Calculated properties

Task: estimate the DFT-LDA result for trigonal S2 Se2 Sn1 V1 (space group P-3m1).
Answer: net magnetization 0.13 μB/atom

Task: estimate the HSE result for monoclinic Ag2 Ga1 Ge1 O6 Y1 (space group C2) (external pressure of 1.5 GPa).
Answer: theoretical bandgap 2.73 eV

Task: estimate the r²SCAN result for orthorhombic Fe3 Mn2 Ni1 Pt2 (space group Pmm2) (remark: not the ground state).
Answer: volume 13.6 Å^3/atom

Q: What does GGA-PBEsol give for rock-salt rubidium fluoride (space group Fm-3m) (+2% strain along [110], no Poisson relaxation)?
A: The min. optical phonon freq. at Γ (imag. as negative) is 132.9 cm-1, the ε∞ (isotropic average) is 2.124 and the long-wavelength refractive index n∞ averaged over polarisation directions is 1.457.
Measurements on unstrained RbF (Fm-3m) find an electronic permittivity of 1.93 (293 K) and a refractive index of 1.397 (at 589 nm).

Task: estimate the HSE result for double perovskite Ca₂CoWO₆ (FM spin arrangement).
Answer: theoretical bandgap 3.10 eV

Task: estimate the r²SCAN result for orthorhombic Ir6 Ni1 Ru1 (space group Cmmm) ((001) in-plane biaxial strain of +2.4%) (remark: doubtful: the average over energy may be far from the value at the Fermi level itself, and can even change the other way).
Answer: density of electronic states g(E) within roughly 0.2 eV on either side of the Fermi level 1.121 states/eV per atom

Task: estimate the r²SCAN result for Ti3MoCo2Si3 (space group Amm2).
Answer: formation enthalpy -0.71 eV per atom

Q: What does GGA-PBEsol give for tetragonal Pb1 Te5 Zn4 (space group I4/mmm)?
A: The reflectance at 589 nm is 55.17 %, the n at 589 nm is 4.702, the imaginary refractive index (589 nm) is 3.073, the n at 193 nm is 1.231 and the imaginary refractive index (193 nm) is 2.070.

Q: What does HSE give for orthorhombic chromium thiobromide (space group Pmmn)?
A: The net magnetization is 1.00 μB/atom.
Measurements on it find a saturation moment per atom of 0.9167 μB (orthorhombic layered van der Waals, single crystal, in a saturating field, magnetization).

Q: What does GGA-PBEsol give for monoclinic Al4 Cu1 Ru1 (space group C2/m) (-3% [100] uniaxial strain)?
A: The density of electronic states g(E) within roughly 0.2 eV on either side of the Fermi level is 0.215 states/eV per atom, the elastic strain energy is 9.019 meV atom⁻¹ and the uniaxial stress (+ tensile, − compressive) is -6.851 GPa.

Task: estimate the GGA-PBEsol result for KAuCdTe2 (space group P2/c).
Answer: formation enthalpy -0.47 eV per atom

Task: estimate the r²SCAN result for monoclinic Ag1 Au1 Cu4 (space group C2/m) (-1% [010] uniaxial strain).
Answer: volume 13.5 Å^3/atom

Task: estimate the r²SCAN+D3(BJ) result for triclinic C₁₀H₈Cl₂CuI₂N₂ (space group P-1).
Answer: length of lattice vector a 4.037 angstrom, unit cell dimension b 8.369 angstrom, length of lattice vector c 10.06 angstrom, calculated density 2.701 g cm⁻³, mean nearest-neighbour distance 1.341 angstrom and distance from carbon to the closest atom in its first coordination shell 1.080 angstrom
As measured, it has a = 4.01, b = 8.489, c = 10.14 Å (single crystal, 120 K, single-crystal X-ray diffraction, on the paper's own axes).

Task: estimate the PET-OMat-S (machine-learned potential) result for tetragonal Ga1 La1 N1 Pt1 (space group P4/nmm) (remark: without LO-TO splitting).
Answer: highest optical phonon frequency at Γ 571 cm-1

Q: What does RPA@PBEsol give for tetragonal Fe2 In1 Si1 (space group P4/mmm) (without spin polarization) (remark: doubtful: it includes the strain energy of another functional's geometry)?
A: The energy relative to the ferromagnetically initialized state is 17.22 meV per Fe atom.

Task: estimate the GGA-PBEsol result for monoclinic Ca1 Co1 O8 S2 (space group C2/m) (ferromagnetic alignment).
Answer: net magnetization 0.25 μB/atom